1. NiZn3 (space group Pm-3m): PBEsol mass density 8.510 g/cm3, average distance from each atom to its closest neighbor 2.600 Å, unit-cell edge length a 3.677 Å, average of the 12 shortest interatomic distances from the Zn site 2.600 Å
2. Mg4ZnO5 (space group C2/m): MACE-MPA-0 (machine-learned potential) minimum optical phonon frequency ω_min at the Γ point (imaginary modes negative) 136.0 cm⁻¹
3. rhombohedral scandium(III) oxide (space group R-3c): PBE calculated direct gap Eg,dir 4.265 eV; vs expt.: Sc2O3 (Ia-3): band gap = 5.7 eV
4. In4PAs2Sb (space group R3m), -2.25% biaxial strain in the (0001) plane: PBE atomic volume 29.5 Å³ per atom
5. WC-type vanadium monocarbide: LDA (remark: doubtful) atomic volume 8.8 Å³ per atom; vs expt.: VC (Fm-3m): volume = 9.14 Å³/atom (diffraction)
6. orthorhombic CdSnSbCl (space group Amm2): TPSS density of electronic states g(E) within roughly 0.2 eV on either side of the Fermi level 0.285 states/eV per atom, average electron speed at the Fermi level 7.650 10⁵ m/s
7. rhombohedral Al2SbBi (space group R3m): PBEsol conduction-band effective mass 0.03 mₑ
8. orthorhombic titania (space group Pnma), +4.5% biaxial strain in the (010) plane: WC calculated direct gap Eg,dir 3.154 eV; vs expt.: unstrained TiO2 (anatase, I41/amd): smallest direct gap = 3.5 eV